Computed values

Lu₅Ru₄In in P4/mmm, no. 123 was studied in DFT (PBEsol), where its lowest zone-center optical phonon frequency (negative if imaginary) equals 38.02 1/cm. PdIn2 in I4/mcm was studied in DFT (PBEsol), where its density of states N(E) averaged over approximately EF ± 0.4 eV equals 0.393 states/eV per atom and its frequency of the highest optical mode at Γ in the computed cell equals 207.9 1/cm. MgAg₂SnSe₄ in I4̄2m, no. 121 was studied in r2SCAN meta-GGA, where its me* equals 0.10 m0. Within HSE06 hybrid DFT, NiRhCu₃ in Imm2, no. 44 (same cell size and shape as CoNiCu₃) is found to have a density of states N(E) averaged over approximately EF ± 0.2 eV of 0.488 states/eV per atom. Au₂HgSiS₃Se in Cm, no. 8 was studied in MVS, where its calculated electronic band gap equals 1.15 eV. Within r2SCAN meta-GGA, TaAu5 in P4/mmm is found to have a volume of 17.5 Å³ per atom. CaPtO₃ in P6₃mc, no. 186 was studied in DFT (PBEsol), where its me* equals 3.39 m0. CaMnF₆ in R3̄, no. 148 was studied in revPBE0 (remark: doubtful: it relaxed to a cell whose proportions differ from the given one's by over 8%), where its volume equals 16.4 Å³ per atom. Within r2SCAN meta-GGA, FeZnPb₂O₆ in R3, no. 146 (+3% strain along [0001], no Poisson relaxation) is found to have an average distance from each atom to its closest neighbor of 2.070 Å, a shortest O nearest-neighbour distance of 2.007 Å and a maximum first-shell O–neighbour separation r_max of 2.487 Å. Hf₂Zr₂TiS₁₀ in R3m, no. 160 was studied in BEEF-vdW, where its density of states N(E) averaged over approximately EF ± 0.4 eV equals 0.318 states/eV per atom. Within HSE06 hybrid DFT, Ba₂Sc₂O₅ in P4/mmm, no. 123 is found to have a calculated Eg (direct) of 2.984 eV. SrMg₂Au₂Al₂ in R3̄m, no. 166 was studied in optB88-vdW, where its volume equals 22.5 Å³ per atom. Within r²SCAN+rVV10, Fe₅Si in P3̄m1, no. 164 (-1% isotropic strain within the (0001) plane) is found to have a density of states N(E) averaged over approximately EF ± 0.2 eV of 0.647 states/eV per atom, a spin polarisation near the Fermi level of -44.25 % and a maximum local spin moment of 2.626 μ_B. Within LAK, YAl3O6 in R-3 is found to have a volume of 10.6 Å³ per atom. As measured, unstrained AgHgPS4 (Pc) has a band gap of 2.63 eV (optical band gap). Within r2SCAN meta-GGA, AgHgPS4 in I-4 (on the lattice of NaHgPS4) is found to have a calculated Eg (direct) of 1.778 eV. Within WC, SnSb₃ in R3̄m, no. 166 is found to have a density of states N(E) averaged over approximately EF ± 0.2 eV of 0.318 states/eV per atom. Ba2RuFeO6 in I4/mmm was studied in HSE06 hybrid DFT, where its magnetic moment equals 0.80 μ_B/atom. Within r²SCANh, C₄H₅BrN₂O in P1̄, no. 2 (-2% isotropic strain within the (001) plane) is found to have a calculated Eg (direct) of 4.974 eV. Within MACE-MPA-0+D3(BJ) (machine-learned potential), SnGeBi₄Te₈ in Cm, no. 8 (-1.5% [010] uniaxial strain) is found to have a volume of 32.5 Å³ per atom. LaF₃ in P6₃/mmc, no. 194 (+2% [0001] uniaxial strain) was studied in DFT (PBEsol), where its median optical excitation energy equals 11.22 eV, its strain energy equals 3.160 meV per atom and its uniaxial stress (+ tensile, − compressive) equals 4.141 GPa. Mg₃ZnGe₂Si₂O₁₂ in P1, no. 1 was studied in r2SCAN meta-GGA, where its E_f equals -2.58 eV atom⁻¹. Within PBEsol+D3, K₂SiAs₂ in Ibam, no. 72 (remark: doubtful: it includes the strain energy of another functional's geometry) is found to have an E_f of -0.45 eV atom⁻¹. Within DFT-LDA, MnGa₂Al₆ in P6̄2m, no. 189 (P6̄2m chemical order, 0% hetero-pairs) is found to have a density of states N(E) averaged over approximately EF ± 0.4 eV of 0.404 states/eV per atom. Within HSE06 hybrid DFT, SrCu in I4/mmm, no. 139 is found to have a density of states N(E) averaged over approximately EF ± 0.2 eV of 0.361 states/eV per atom and an energy per atom referenced to the P63/mmc structure of 89.43 meV per atom.